Calculated properties

formula	symmetry	case	expt.	theory	remark	result
lithium tin nitride (Li₂SnN₂)	P3̄m1	-	-	r2SCAN meta-GGA	-	density 5.331 g/cm3; average nearest-neighbor distance ⟨dNN⟩ 2.094 Å; unit-cell parameter a 3.259 Å; lattice parameter c 5.437 Å; average Sn-site bond length (6 nearest neighbors) 2.248 Å
Be₂Zn₃CdSe₂Te₄	C2	uniaxial strain ∥ [100]: +1%	-	HSE06 hybrid DFT	-	largest Be–ligand distance in the first coordination shell 2.472 Å; strain averaged over the two transverse directions -0.334 %
Co-Cu-Al compound CoCuAl₂	Imm2	-	-	HSE06 hybrid DFT	-	isotropic aggregate VS 3.083 km s⁻¹; elastic-constant Debye temperature TD 447.1 K
CdSn₂Se₂Te	P3m1	-	-	PET-OMAD-S (machine-learned potential)	-	cell volume per atom 26.5 Å3/atom
CN	Pnnm	-1.5% biaxial strain in the (010) plane	unstrained CN (Pbca): highest zone-centre phonon = 2340 cm⁻¹ (20 K, Raman spectroscopy)	r2SCAN meta-GGA	without LO-TO splitting	maximum zone-center phonon frequency (no LO-TO splitting) 1392 cm-1
CMo₂	P3̄m1	-	-	r2SCAN meta-GGA	without LO-TO splitting	maximum zone-center phonon frequency (no LO-TO splitting) 601 cm-1
magnesium cadmium sulfide (MgCd₅S₆)	R3	fixed MgCd₅Se₆ cell	-	r2SCAN meta-GGA	-	average nearest-neighbor distance ⟨dNN⟩ 2.621 Å; average S-site bond length (4 nearest neighbors) 2.643 Å
titanium niobium selenide (TiNbSe₄)	P2/m	(001)-plane biaxial strain: +2%	-	rVV10	without LO-TO splitting	maximum zone-center phonon frequency (no LO-TO splitting) 276 cm-1